Calculated properties

[DFT-HSE06] Ba3NbO9SrTa in No. 156, (0001) biaxial strain, ε = +2%: cell length a = 6.057 angstrom, c-axis lattice parameter = 7.484 angstrom, D_calc = 6.408 g/cm³, average distance from each atom to its closest neighbor = 2.173 angstrom, d_min(Ba–first shell) = 2.858 angstrom, first-shell Ba bond distance (max.) = 3.032 angstrom
[r²SCAN+D3(BJ)-ATM] C4H9PO4Se in Pc: V/N = 11.1 Å^3/atom
[DFT-PBEsol] Ba4AgAuO6 (barium silver gold oxide) in No. 63, external pressure of 20 GPa: V/N = 14.9 Å^3/atom
[r²SCAN+SOC] Hf-Au-Ga compound HfAuGa in No. 189, with the lattice vectors of HfRhGa: density of states N(E) averaged over approximately EF ± 0.2 eV = 0.492 states/eV per atom
[DFT-HSE06] rhombohedral BiFeO3 in R3c, -1% biaxial strain in the (11-20) plane: calculated direct gap Eg,dir = 3.510 eV, maximum site-projected spin moment = 4.061 μ_B, E_strain = 1.397 meV atom⁻¹, mean biaxial stress (tension positive) = -1.794 GPa [measured: unstrained BiFeO3 (rhombohedrally distorted perovskite, R3c): ordered moment = 4.11 μB (single crystal, for Fe)]
[DFT-r2SCAN] ordered In0.125Al0.875As0.875P0.125 in No. 8, (100) biaxial strain, ε = +1.5% (remark: doubtful): electron effective mass = 0.33 m₀
[SevenNet-l3i5 (machine-learned potential)] IrCo3Ru in R3m (remark: without LO-TO splitting): highest Γ-point phonon frequency = 288 cm^-1
[DFT-PBEsol] CGe2Si5 in No. 156, external pressure of 12 GPa: calculated bandgap = 0.00 eV
[DFT (LDA)] PbIn2O4 in R-3m: density of states N(E) averaged over approximately EF ± 0.2 eV = 0.144 states/eV per atom
[DFT-PBEsol] chalcopyrite copper aluminum disulfide in No. 122, (001) biaxial strain, ε = +1%: V/N = 18.2 Å^3/atom [measured: unstrained CuAlS2 (I-42d): volume = 18.57 Å³/atom (diffraction)]
[DFT-HSE06] AsOsSe in No. 14: calculated bandgap = 1.68 eV
[DFT (LDA)] ordered Sn0.25Ge0.75Se0.75Te0.25 in No. 6, [010]–[100] shear strain: +3.38%: E_strain = 3.592 meV atom⁻¹, τ_shear = 1.424 GPa
[DFT-r2SCAN] Sc4P3S in Cmmm, +1.6% biaxial strain in the (100) plane: first-shell Sc bond distance (max.) = 2.717 angstrom, lattice strain perpendicular to the (100) planes = -0.893 %
[DFT-r2SCAN] Ca2HfMoO6 in Fm-3m: D_calc = 5.844 g/cm³, average distance from each atom to its closest neighbor = 2.147 angstrom, cell length a = 8.001 angstrom, ⟨dNN⟩ (Ca site, 12-fold coordination) = 2.829 angstrom
[DFT-PBEsol] Hf-Ta-Mn-Fe compound Hf4Ta4MnFe7 in No. 215: wavenumber of the lowest-lying optical phonon at the Brillouin zone centre (negative if imaginary) = 83.43 cm^-1
[SevenNet-l3i5 (machine-learned potential)] YTi2As3 in I4/mmm: C11 = 129.0 GPa, C12 = 78.03 GPa, C13 = 34.26 GPa, C33 = 223.8 GPa, C44 = -29.65 GPa